| Compound | Symmetry | experimental value | Functional | Remark | Atomic volume [Å³/atom] |
|---|---|---|---|---|---|
| TiRuSi | Pnma | TiRuSi (Ima2): volume = 14.16 Å³/atom (diffraction) | r2SCAN | - | 14.4 |
| Ag8 Ga2 Sb1 | C2/m, no. 12 | - | r2SCAN | - | 17.8 |
| Au3 Bi2 F18 Sb1 | Immm, no. 71 | - | PET-MAD-S 1.6 (machine-learned potential) | - | 21.1 |
| Ba2 Cd2 Cu2 S5 | C2/m, no. 12 | - | r2SCAN | - | 23.2 |
| Mn8 Mo1 V6 W1 | Fmmm, no. 69 | - | PET-OMat-S (machine-learned potential) | - | 12.3 |
| Ge1 Ir1 Ti1 | Pnma, no. 62 | - | PET-MAD-S 1.6 (machine-learned potential) | - | 15.2 |
| Ga1 Mn3 | Pm-3m, no. 221 | - | PBEsol | - | 11.5 |
| NaCl-type SnTe | - | volume = 31.11 Å³/atom (diffraction) | HISS | - | 31.9 |
| Al2 Co1 Ir1 O8 | Immm, no. 71 | - | r2SCAN | - | 9.3 |
| Ba1 Cr2 O8 Pb1 | I-4, no. 82 | - | r2SCAN | - | 14.9 |
| Rh8 Ru1 | I4/mmm, no. 139 | - | PBEsol | - | 13.5 |
| Cd1 Hg1 Se1 Te1 | R3m, no. 160 | - | Stillinger-Weber (force field) | - | 30.9 |
| Hf3 Ni6 Zr1 | Cm, no. 8 | - | PET-OMat-S (machine-learned potential) | - | 15.1 |
| Fe2 Nb1 Te3 | P21/m, no. 11 | - | rVV10 | - | 24.0 |
| Al3 As1 Ga1 P1 Sb2 | Cm, no. 8 | - | PET-OMat-S (machine-learned potential) | - | 26.0 |
| ellisite (Tl3AsS3) | - | volume = 26.41 Å³/atom (diffraction) | LDA | - | 24.6 |
| BaPd2Au | R-3m | - | PET-OMAD-S (machine-learned potential) | - | 24.0 |
| Al1 Fe1 Mn1 W1 | F-43m, no. 216 | - | r2SCAN | - | 12.3 |
| Co4 Fe4 Ni5 | I4/m, no. 87 | - | PBEsol | - | 10.7 |
| Sb4 Ti1 | Cmmm, no. 65 | - | SevenNet-0 (machine-learned potential) | - | 25.7 |
| Si1 Y1 | P21/m, no. 11 | - | HISS | - | 21.5 |
| Al2 As2 In2 P1 Sb1 | Cm, no. 8 | - | HSE06 | - | 26.2 |
| Ag4 Mn1 Pt4 | Cm, no. 8 | - | PBEsol | - | 15.5 |
| Au1 Cu1 Ir4 Zn6 | C2/m, no. 12 | - | HSE06 | - | 13.8 |
| Ba2Ag6As5 | I4/mmm | - | SevenNet-l3i5 (machine-learned potential) | - | 23.4 |
| Ag1 Au1 Ca6 | I4/mmm, no. 139 | - | r2SCAN+D3(BJ)-ATM | - | 32.4 |
| Mo8 Ta3 W1 | Immm, no. 71 | - | PET-OMat-S (machine-learned potential) | - | 16.3 |
| MgNi2In4 | R-3m | - | PBEsol | - | 20.3 |
| Ca3Ga2Ge2 | Immm | - | PET-OMat-S (machine-learned potential) | - | 24.6 |
| Hg1 S3 Se1 Zn3 | Cm, no. 8 | - | MACE-MPA-0+D3(BJ) (machine-learned potential) | - | 21.6 |
| F3 K1 Mn1 | I4/mcm, no. 140 | F3 K1 Mn1 (Pm-3m): volume = 14.68 Å³/atom (240 K, diffraction) | PBEsol | not the ground state | 14.5 |
| As1 Cu1 Sr1 | P63/mmc, no. 194 | - | PET-MAD-S 1.6 (machine-learned potential) | - | 22.3 |